Computed values

ScSrTe₄Y (#62) by r2SCAN+rVV10 → shear modulus 24 GPa, Young's modulus 61 GPa
As₄Cu₄La₃O₂ (#139) by r²SCAN → shear modulus 42 GPa, Young's modulus 109 GPa
ordered Mg₀.₂₅Hg₀.₇₅Se (#121) by r2SCAN+rVV10 → shear modulus 13 GPa, Young's modulus 37 GPa
In2SbP (R3m) by r²SCAN → shear modulus 26 GPa, Young's modulus 68 GPa
Mg2FeIr5B2 (P4/mbm) by r²SCAN → shear modulus 122 GPa, Young's modulus 313 GPa
InGa2AlO6 (Pna21) by r²SCAN → shear modulus 73 GPa, Young's modulus 194 GPa
BaRuGe (P4/nmm) by r²SCAN → shear modulus 17 GPa, Young's modulus 39 GPa
KTbS2 (R-3m) by r²SCAN → shear modulus 31 GPa, Young's modulus 76 GPa
Au₆GaLi₂ (#136) by r²SCAN → shear modulus 30 GPa, Young's modulus 82 GPa
CuGeP₃Si (#9) by r2SCAN+rVV10 → shear modulus 62 GPa, Young's modulus 155 GPa
glaserite-type NaO₈Rb₃Ru₂ by r²SCAN → shear modulus 17 GPa, Young's modulus 43 GPa
Bi₂CrTi₄ (#140) by r²SCAN → shear modulus 49 GPa, Young's modulus 119 GPa
MnPd₇ (#225) by r²SCAN → shear modulus 57 GPa, Young's modulus 155 GPa
KLaO₇Ta₂ (#38) by r²SCAN → shear modulus 41 GPa, Young's modulus 105 GPa
Aurivillius-phase Bi₄O₁₈Sr₂Ti₅ (#41) by r2SCAN+rVV10 → shear modulus 66 GPa, Young's modulus 163 GPa
B₂Ir₃Pu (#191) by r²SCAN → shear modulus 145 GPa, Young's modulus 368 GPa
Ag₂Au₃Zn₃ (#99) by PBEsol → shear modulus 23 GPa, Young's modulus 66 GPa
SrMg6MnO8 (P4/mmm) by r2SCAN+U → shear modulus 98 GPa, Young's modulus 239 GPa
HfZr3N4 (R-3m) by PBEsol → shear modulus 163 GPa, Young's modulus 408 GPa
In₄Se₃ (#58) by r2SCAN+rVV10 → shear modulus 18 GPa, Young's modulus 47 GPa; vs experiment: Young's modulus = 47 GPa (ultrasonic pulse-echo)
anti-Ruddlesden–Popper Ca4As2O (I4/mmm) by r²SCAN → shear modulus 46 GPa, Young's modulus 111 GPa
B₄CrGd (#55) by r²SCAN → shear modulus 206 GPa, Young's modulus 460 GPa
CdMgS₄Zn₂ (#121) by r²SCAN → shear modulus 25 GPa, Young's modulus 68 GPa
ordered CdTe₀.₂S₀.₈ (#82) by r2SCAN+rVV10 → shear modulus 16 GPa, Young's modulus 43 GPa